Calculated properties

Task: estimate the r2SCAN+rVV10 result for CuIn2Se3Br (space group P1).
Answer: volume 27.2 Å³ per atom

Q: What does r2SCAN give for Ag3F2 (space group R32)?
A: The volume is 17.4 Å³ per atom.

Task: estimate the r2SCAN+rVV10 result for CdP2 (cadmium diphosphide) (space group Pna21).
Answer: volume 23.1 Å³ per atom
Experimentally, CdP2 (Pna21) has a volume of 23.07 Å³/atom (diffraction).

Task: estimate the r2SCAN result for rock-salt cadmium monosulfide.
Answer: volume 20.3 Å³ per atom
As measured, CdS (F-43m) has a volume of 24.81 Å³/atom (diffraction).

Task: estimate the r2SCAN result for LiBF4 (lithium borofluoride) (space group I-4).
Answer: volume 14.8 Å³ per atom
Experimentally, LiBF4 (P3121) has a volume of 12.67 Å³/atom (200 K, diffraction).

Task: estimate the PBE result for Ca3Cd4 (space group I4/mmm).
Answer: volume 27.5 Å³ per atom

Task: estimate the PBEsol result for Zr2Ge (space group I4/mcm).
Answer: volume 19.4 Å³ per atom

Task: estimate the r2SCAN result for MgRhH (space group P4/mmm).
Answer: volume 11.0 Å³ per atom

Task: estimate the r2SCAN result for CsCl-type TmCd.
Answer: volume 24.7 Å³ per atom
In experiments on it, the volume is 24.21 Å³/atom (diffraction).

Q: What does r2SCAN+rVV10 give for SrSbSe2F (space group P4/nmm)?
A: The volume is 23.9 Å³ per atom.

Q: What does rev-vdW-DF2 give for Y2Se3Br (space group Immm)?
A: The volume is 27.9 Å³ per atom.

Q: What does r2SCAN give for BaAg2Tl (space group Pmma)?
A: The volume is 27.8 Å³ per atom.

Task: estimate the optB86b-vdW result for NaSnTa2S4 (space group R-3m).
Answer: volume 19.3 Å³ per atom

Task: estimate the PBE result for Hf3CdC (space group Pm-3m).
Answer: volume 18.4 Å³ per atom

Q: What does r2SCAN give for RbPN2 (space group Cmce)?
A: The volume is 15.3 Å³ per atom.

Task: estimate the HSE06 result for TlBiO2 (space group P4mm).
Answer: volume 20.9 Å³ per atom